When MnVO3 (space group R3c) is calculated with DFT-PBE, the largest atomic magnetic moment is 3.25 Bohr magnetons, the Js is 0.00 T, the absolute spin polarisation at the Fermi level is 0.0 % and the magnetic energy difference ΔE = E_other − EFM (lowest-energy other order) is -56.6 meV per magnetic atom.
We ran r²SCAN+rVV10 on BeP2O5F2 (space group Pbcm) and found that its enthalpy of formation is -2.58 eV per atom.
When B4CN4 (space group Cm) is calculated with DFT-PBE, the cell volume per atom is 11.8 Å³/atom.
We ran BEEF-vdW on MgCoSi (space group Pnma) (compare: mixture) and found that its E_f (BEEF-vdW) is -0.342 eV per atom, its standard deviation σ_BEEF of the formation energy E_f is 0.074 eV per atom, its uncertainty in the energy above the competing-phase mixture is 150 meV/atom and its ensemble probability of stability against decomposition into its competing phases is 42 %.
When RbAgFeF6 (space group P4/nmm) is calculated with r²SCAN+U, the largest atomic magnetic moment is 4.00 Bohr magnetons, the Js is 0.00 T and the magnetic energy difference ΔE = E_other − EFM (lowest-energy other order) is -126 meV per magnetic atom.
When PtS (space group P42/mmc) is calculated with HSE06+D3, the enthalpy of formation is -0.57 eV per atom. When it is measured, the formation enthalpy is -81.6 kJ/mol, or -0.423 eV/atom (cooperite).
We ran DFT-HSE06 on Li2ScInBr6 (space group P21) and found that its calculated min. direct gap is 3.07 eV.
When RbIO3 (space group R3m) is calculated with DFT-r2SCAN, the calculated min. direct gap is 3.23 eV. When it is measured, the band gap is 4.0 eV (powder).